Calculated properties

[DFT-HSE06] LaAgMo2O8 [I-4], +3% biaxial strain in the (001) plane, other dimensions held: calculated band-gap energy = 4.23 eV
[SevenNet-l3i5 (machine-learned potential)] ZnBi2F8 [#12] (remark: without LO-TO splitting): highest phonon wavenumber at q = 0 (without LO–TO splitting) = 507 cm^-1
[PET-OMAD-S (machine-learned potential)] HfSH2 [#160]: bulk modulus B = 133 GPa
[DFT (LDA)] Ba2Zn2BiSbF2 [#99] (remark: doubtful: it includes the strain energy of another functional's geometry): formation enthalpy = -1.82 eV atom⁻¹
[DFT-PBEsol] Li3Sb [#71]: cell volume per atom = 17.1 Å³ per atom [expt.: Li3Sb (Fm-3m): volume = 17.64 Å³/atom (diffraction)]
[DFT-HSE06] SrCuBiS3 [#63]: lattice parameter along the a axis = 3.998 Å, cell parameter along the b axis = 13.04 Å, c-axis lattice parameter = 10.46 Å, mass per unit volume = 5.558 g/cm3, average nearest-neighbor distance ⟨dNN⟩ = 2.560 Å
[DFT-r2SCAN] Ti4PtAg [P4/mmm]: softest optical mode frequency at q = 0 (negative if unstable) = 85.52 cm^-1
[MACE-MPA-0 (machine-learned potential)] La3YAs4 [#65]: bulk modulus B = 64 GPa
[DFT-r2SCAN] Ti3Ru4Ir [#166]: electronic DOS in a window of about ±0.2 eV centered on the Fermi energy = 0.733 states/eV per atom
[DFT-PBEsol] Ta3Nb5Au2 [#38], at 4 GPa: softest optical mode frequency at q = 0 (negative if unstable) = 38.73 cm^-1
[SOGGA11] SiSn [#187]: cell volume per atom = 27.1 Å³ per atom
[MACE-MPA-0 (machine-learned potential)] MgY4Se7 [#8]: bulk modulus B = 58 GPa
[DFT-r2SCAN] NaZnAsO4 [#82], uniaxial [100] strain of +2%, laterally clamped: total energy per atom referenced to zero strain = 1.278 meV/atom, uniaxial stress (tension positive) = 1.425 GPa
[MVS] PbGeSeTe [#160]: reciprocal of the direction-averaged inverse hole effective mass = 0.165 m₀
[DFT-r2SCAN] CdMg6S7 [R3m]: CBM effective mass = 0.32 m₀
[SevenNet-l3i5 (machine-learned potential)] Ge2Sn4Se5Te [#156], (11-20)-plane biaxial strain: -1%: total energy per atom referenced to zero strain = 1.070 meV/atom, half-trace of the in-plane stress tensor (compression negative) = -0.634 GPa
[DFT-HSE06] SnCSi [#44], biaxially strained by +2.4% in the (001) plane, cell otherwise fixed: calculated band-gap energy = 0.00 eV
[DFT (LDA)] ZnIn3PTeSe3 [#1]: CBM effective mass = 0.08 m₀
[PET-OMAD-S (machine-learned potential)] BaCu2InS4 [#121]: elastic stiffness constant C44 = 19.79 GPa, VRH Poisson's ratio = 0.338, polycrystalline longitudinal sound velocity = 4.283 km s⁻¹, isotropic aggregate VS = 2.119 km s⁻¹, θD from elastic constants = 254.3 K
[rev-vdW-DF2] ScPt8 [I4/mmm] (remark: doubtful: it includes the strain energy of another functional's geometry): formation enthalpy = -0.50 eV atom⁻¹
[rev-vdW-DF2] Sn3Si5 [R3m]: electronic DOS in a window of about ±0.2 eV centered on the Fermi energy = 0.030 states/eV per atom, VRH shear modulus G = 40.06 GPa, Young's modulus E in the Hill approximation = 98.30 GPa, elastic stiffness constant C11 = 117.1 GPa, elastic stiffness constant C12 = 33.40 GPa, elastic stiffness constant C13 = 27.31 GPa
[SevenNet-0 (machine-learned potential)] NaAgPtH6 [P312] (remark: without LO-TO splitting): highest phonon wavenumber at q = 0 (without LO–TO splitting) = 2154 cm^-1
[DFT-r2SCAN] CsInCl2 [#15], using the CsInBr2 cell parameters: average nearest-neighbor distance ⟨dNN⟩ = 2.940 Å, mean distance between the chlorine site and the 5 closest atoms = 3.398 Å
[OFR2] Ta4TiN5 [#187]: electronic DOS in a window of about ±0.2 eV centered on the Fermi energy = 0.307 states/eV per atom